At the DFT (PBE) level, silver aluminate [P63/mmc] shows a volume of 11.4 Å³ per atom. In the lab, AgAlO2 (P63/mmc) shows a volume of 11.09 Å³/atom (diffraction).
According to PET-OMat-S (machine-learned potential), ordered PdGe0.5Si0.5 [P21] ((001) in-plane biaxial strain of -1.2%) has a volume of 15.7 Å³ per atom.
According to DFT (PBE), Ba2TiSnO6 [P4/mmm] ((001) in-plane biaxial strain of -0.75%) has an energy relative to the unstrained cell of 1.597 meV/atom and a mean in-plane stress, positive in tension of -2.280 GPa.
At the DFT (PBE) level, Y2Si2O7 [P21/m] shows an elastic Debye temperature of 540.2 K.
At the DFT (PBE) level, cupric oxide [P42/mmc] ((001) in-plane biaxial strain of -1.5%) shows a density of states within about 0.2 eV of the Fermi level of 0.563 states/eV per atom, a mean Fermi velocity of 2.953 10⁵ m/s and an energy relative to the unstrained cell of 4.319 meV/atom.
At the DFT-LDA level, tantala [Pmmn] ((001) in-plane biaxial strain of +0.75%) (remark: doubtful: it includes the strain energy of another functional's geometry) shows an energy relative to the unstrained cell of 4.841 meV/atom.
At the GW (G0W0 from PBE) level, BN [P-6m2] shows a computed band gap of 5.80 eV. When BN (P-6m2) is measured, the optical gap is 6.04 eV (deep-UV cryogenic micro-photoluminescence of the exciton).
At the HSE06@PBE level, ordered Ge0.5Si0.5O2 [P63] ((0001) in-plane biaxial strain of -3%) shows a computed band gap of 6.17 eV.